{"compound": "Co-Cu compound Co5Cu3", "space_group": "P-6m2, hexagonal", "system": "+2.4% isotropic strain within the (0001) plane", "method": "AM05", "computed band gap [eV]": 0.00}
{"compound": "VReS4 (vanadium rhenium sulfide)", "space_group": "P-3m1, trigonal", "method": "PBE+D3(BJ)", "net magnetic moment [μB per atom]": 0.10}
{"compound": "TlLuS2", "space_group": "R-3m", "system": "+2% uniaxial strain along [0001], other dimensions held", "method": "MACE-MPA-0 (machine-learned potential)", "energy relative to the unstrained cell [meV/atom]": 2.436, "uniaxial stress, positive in tension [GPa]": 1.497}
{"compound": "Zn2STe", "space_group": "P3m1", "system": "-1.5% biaxial strain in the (11-20) plane", "method": "PET-OMat-S (machine-learned potential)", "energy relative to the unstrained cell [meV/atom]": 3.164, "mean in-plane stress, positive in tension [GPa]": -1.369}
{"compound": "CuSe", "space_group": "Pmmn", "method": "PBE+D3(BJ)", "volume [Å³ per atom]": 17.4, "measured": "CuSe (P63/mmc): volume 19.31 Å³/atom (diffraction)"}
{"compound": "CrNi3Tl2Se4 (chromium nickel thallium selenide)", "space_group": "P-4m2, tetragonal", "system": "+0.5% [001] uniaxial strain", "method": "SevenNet-0 (machine-learned potential)", "remark": "doubtful: it relaxed to a cell whose proportions differ from the given one's by over 8%", "volume [Å³ per atom]": 20.6}
{"compound": "InGaAl2S6 (indium gallium aluminum sulfide)", "space_group": "P-3m1, trigonal", "method": "DFT-PBEsol", "volume [Å³ per atom]": 19.6}
{"compound": "NiSe (nickel selenide)", "system": "sheet", "method": "DFT-r2SCAN", "work function [eV]": 4.75}
{"compound": "Mn2HgTe3 (manganese mercury telluride)", "space_group": "Imm2, orthorhombic", "method": "DFT-PBE", "remark": "not the ground state", "density [g/cm³]": 5.734, "mean distance to the nearest neighbour [Å]": 2.763, "lattice constant a [Å]": 4.583, "lattice constant b [Å]": 13.63, "lattice constant c [Å]": 6.425, "mean distance from the Mn site to its 4 nearest neighbours [Å]": 2.747}
{"compound": "Ga2SeS", "system": "sheet", "method": "WC", "remark": "doubtful", "electron affinity [eV]": 3.70}
{"compound": "Ga2PBi", "space_group": "R3m", "system": "-2% uniaxial strain along [0001]", "method": "SevenNet-l3i5 (machine-learned potential)", "volume [Å³ per atom]": 26.0}
{"compound": "Ba2GaFeO4F2", "space_group": "I4/mmm, tetragonal", "system": "in the Ba2ScGaO4F2 lattice", "method": "DFT (LDA)", "remark": "doubtful", "density of states within about 0.2 eV of the Fermi level [states/eV per atom]": 0.278, "spin polarisation near the Fermi level [%]": -61.92}